Crystal, Space group, System, experiment, Theory, Remark, Result
Nb3AsP2, Fdd2, "(010) surface, 3.6 Å film", -, DFT-HSE06, doubtful: it includes the strain energy of another functional's geometry, surface energy per unit area 2.15 J/m2
(100) tetragonal YRhAu2 surface, I4/mmm, 6.0 Å thick film, -, r²SCAN+SOC, -, work function φ 4.23 eV
V3W5, P4/mmm, "(110) surface, 4.4 Å film", -, DFT-r2SCAN, -, work function φ 4.73 eV
(10-11) rhombohedral PdAu2 surface, R-3m, 13.5 Å thick film, -, PET-OMAD-S (machine-learned potential), -, surface energy per unit area 1.47 J/m2
rhombohedral TaRe3S4Te4, R3m, "indium substitutional on tantalum (InTa), substitution level 1/4", -, DFT-PBEsol, -, substitution energy E_sub 2.44 eV
(100) orthorhombic NbW2 surface, Cmmm, 4.8 Å thick film, -, r²SCAN+rVV10, doubtful: it includes the strain energy of another functional's geometry, surface energy per unit area 4.08 J/m2
wurtzite-derived Zn3WN4, -, "tantalum substitutional on tungsten (TaW), substitution level 1/4", "undoped Zn3WN4 (Pmn21): band gap = 4.0 eV (powder, diffuse reflectance)", DFT-HSE06, -, computed width of the largest electronic gap close to EF 3.663 eV; computed energy gap between occupied and unoccupied states 0.000 eV
monoclinic Zn3In2Ge3N8, Pm, "neutral missing nitrogen atom (VN) (site 2 of 8), 32-site supercell", -, DFT-r2SCAN, doubtful, total spin magnetic moment of the cell 0.406 μB; largest local spin magnetic moment μ_spin 0.032 μB